Within r2SCAN, PdK3HS2O6Cl2 (space group #36) (remark: has imaginary modes; without LO-TO splitting) is found to have a highest-frequency Γ mode without LO–TO splitting of 1573 cm-1.
Within r2SCAN+U, MgVF4 (magnesium vanadium fluoride) (space group #65) (remark: without LO-TO splitting) is found to have a highest-frequency Γ mode without LO–TO splitting of 515 cm-1.
Within r2SCAN, TlF3 (space group Pnma) (remark: without LO-TO splitting) is found to have a highest-frequency Γ mode without LO–TO splitting of 505 cm-1.
Within r2SCAN+rVV10, NaPrTe2 (sodium praseodymium telluride) (space group #227) (remark: without LO-TO splitting) is found to have a highest-frequency Γ mode without LO–TO splitting of 165 cm-1.
Within r2SCAN+rVV10, Bi3AsS6 (space group #36) (remark: without LO-TO splitting) is found to have a highest-frequency Γ mode without LO–TO splitting of 350 cm-1.
Within r2SCAN, Cu4O9P2 (space group #2) (remark: without LO-TO splitting) is found to have a highest-frequency Γ mode without LO–TO splitting of 1095 cm-1.
K2ThSeS2 (space group C2/m) was studied in r2SCAN+rVV10 (remark: without LO-TO splitting), where its highest-frequency Γ mode without LO–TO splitting equals 278 cm-1.
the Ba-Pt compound BaPt (space group #194) was studied in r2SCAN (remark: without LO-TO splitting), where its highest-frequency Γ mode without LO–TO splitting equals 141 cm-1.
CaLaAl3O7 (calcium lanthanum aluminum oxide) (space group #35) was studied in r2SCAN (remark: without LO-TO splitting), where its highest-frequency Γ mode without LO–TO splitting equals 926 cm-1.
Cs2AgPbF6 (cesium silver lead fluoride) (space group #225) was studied in r2SCAN (remark: without LO-TO splitting), where its highest-frequency Γ mode without LO–TO splitting equals 313 cm-1.
Sn2Ca6NF (space group #225) was studied in r2SCAN (remark: without LO-TO splitting), where its highest-frequency Γ mode without LO–TO splitting equals 433 cm-1.
Ba2CaWO6 (barium calcium tungsten oxide) (space group #12) was studied in r2SCAN (remark: without LO-TO splitting), where its highest-frequency Γ mode without LO–TO splitting equals 830 cm-1. When Ba2CaWO6 (I4/m) is measured, the highest zone-centre phonon is 834 cm⁻¹ (powder, Raman).
Ag2Mn3(P2O7)2 (space group P-1) was studied in r2SCAN+U (remark: without LO-TO splitting), where its highest-frequency Γ mode without LO–TO splitting equals 1183 cm-1.
NiMgP2O7 (space group #5) was studied in PBEsol+U (remark: without LO-TO splitting), where its highest-frequency Γ mode without LO–TO splitting equals 1110 cm-1.
YRh4B4 (yttrium rhodium boride) (space group #137) was studied in r2SCAN (remark: without LO-TO splitting), where its highest-frequency Γ mode without LO–TO splitting equals 752 cm-1.
Within r2SCAN+rVV10, AgZn2InTe4 (space group I-42m) (remark: without LO-TO splitting) is found to have a highest-frequency Γ mode without LO–TO splitting of 181 cm-1.